Zn₁₀Si₉As₄P₁₂Te₄ (#82); r²SCANh; computed electronic band gap: 1.9 eV
PdPo₇O₁₆ (#1); r2SCAN meta-GGA; total magnetic moment per atom: 0.0 μ_B/atom
MnRh2O4 (Fd-3m), temperature: 300; Boltzmann equation in PET-OMat, on a structure that the potential relaxed and DFT didn't; off-diagonal fraction κOD/κL at 300 K (phonon Boltzmann transport, MLFF): 1.11 %; MLIP-BTE ratio of four-phonon to total scattering for heat-conducting modes at T = 300 K: 6.5 %; κ-weighted median phonon MFP (MLIP, BTE, 300 K): 90.7 nm; MLIP lattice thermal conductivity in the a direction at 300 K from the phonon BTE: 32.35 W/mK; b-axis lattice thermal conductivity at 300 K (machine-learned interatomic potential, phonon BTE): 32.35 W/mK; κph ∥ c (300 K, BTE, ML potential): 32.35 W/mK
NaCaN₄ (#141); r²SCAN, from the Fermi surface; ⟨ωp⟩: 2.19 eV
K₂HfSi₃O₉·H₂O (#19); r2SCAN meta-GGA; volume: 14 A^3/atom
YSiHBrF₃ (#63); HSE06 hybrid DFT; computed min. direct gap: 3.51 eV; computed band gap with SOC: 3.51 eV
NbV₅Si₂ (#115); r2SCAN meta-GGA; total magnetic moment per atom: 0.0 μ_B/atom
YZnAsO (R-3m); HSE06 hybrid DFT; electron Fermi-surface complexity factor calculated with the HSE06 hybrid functional: 1.1; smallest principal electron effective mass (HSE06): 0.27 m₀; largest principal electron effective mass (HSE06): 0.50 m₀; HSE06 minimum direct CB1–CB2 splitting near the CBM: 0.69 eV; assured Fermi surface complexity factor for electrons from HSE06: 1; assured electron DOS mass mde calculated with the HSE06 hybrid functional: 0.38 m₀
pseudowollastonite-type SrGeO₃; r2SCAN meta-GGA; vertical energy gap from the conduction band edge to the next band up: 1.53 eV; minimum VB1–VB2 splitting over states near the VBM: 0.00 eV; hole effective mass in the lightest direction: 2.64 m₀; largest principal effective mass of holes: 6.84 m₀; absolute VBM offset between spin channels: 0.00 eV; VB1–VB2 splitting at the VBM: 0.09 eV
Ag2CdGeTe4 (I-4), temperature: 900, bands: hse06, carriers: holes, doping: 19; strained cells' levels (r²SCAN, without spin-orbit coupling); valence-band deformation potential: 2.8 eV
CaAg₅Cd (#119); r2SCAN meta-GGA; r2SCAN square-wire resistivity ρ (w = 8 nm, T = 300 K): 26.2 μΩ·cm
AuCl (P3221); r²SCAN+D4; computed electronic band gap: 3.1 eV
K6Mg3As4S12 (I-43d); HSE06 hybrid DFT; computed min. direct gap: 3.84 eV; crystal density: 2.27 g/cc; ΔE vs. competing phases: 37 meV per atom
Hf₃Zr₄TiO₁₆ (#119); r²SCAN, of the electrons alone, at long wavelengths; optical anisotropy Δn: 0.001; optical refractive index: 2.260
Ga3Mo4Se10S (P3); r²SCAN+rVV10; volume: 22 A^3/atom
SiO₂ (#122); r2SCAN meta-GGA; volume: 15 A^3/atom; vs measured: SiO2 (P3121): volume 12.56 Å³/atom (diffraction)
TiWO₄ (#12); r²SCAN+rVV10; volume: 11 A^3/atom
CuMoO₄ (#2); r²SCAN+U; formation enthalpy: -1.5 eV atom⁻¹
K₂MgTiSi₂ (#115); r2SCAN meta-GGA; total magnetic moment per atom: 0.0 μ_B/atom
LiZr2RhIrCuSn2 (R3m); r²SCAN+rVV10; bulk modulus: 158 GPa
KNa4Ca4(AsO4)4F (I-4); r²SCAN, at 300 K with vibrations; phonon-corrected volume V at 300 K from the r2SCAN meta-GGA: 13.63 A^3/atom
wolframite InTaO4 (P2/c); HSE06 hybrid DFT; computed min. direct gap: 5.53 eV; computed band gap with SOC: 5.33 eV; crystal density: 8.25 g/cc; ΔE vs. competing phases: -54 meV per atom
Bi₂O₃ (#167); DD-r²SCANH with spin-orbit coupling; computed electronic band gap: 3.4 eV; vs measured: Bi2O3 (P21/c): band gap 2.8 eV (approximate)
FeBe₂Si₃ (#108); r2SCAN meta-GGA; bulk modulus: 140 GPa
HoNi₂RuB₂ (#65); DFT (PBEsol) (remark: 4f moments left out); total magnetic moment per atom: 0.0 μ_B/atom
Al₃Se₄ (#164); r²SCAN+rVV10; optical transmission window width above the lowest-energy plasmon: 1.27 eV; spectral width of the hyperbolic region: 0.87 eV; C* (CIE L*C*h): 17; lightness L*: 45; redness (a*): 0.00; color coordinate b*: -17
ReRuB (#65), (110) surface; r2SCAN meta-GGA (remark: perhaps lowered by a distortion); γ_surf: 1.1 J m⁻²
Li2VO3 (C2/m); r²SCAN+U; bulk modulus: 118 GPa
Mg₂HgZnSb₄ (#4), (001) surface; r2SCAN meta-GGA; γ_surf: 0.4 J m⁻²
CdAsP (I212121), temperature: 600, bands: hse06, carriers: electrons, doping: 19; phonons at Γ and the response to a field (r²SCAN+rVV10); ε_static as supplied to AMSET: 15.4; polar phonon effective energy ħω_eff: 16 meV
LiVRuGe (#216); HSE06 hybrid DFT; computed min. direct gap: 1.44 eV
K₂Cu₃Se₃ (#193), (112̄2) surface; r²SCAN+rVV10; electron work function: 3.3 eV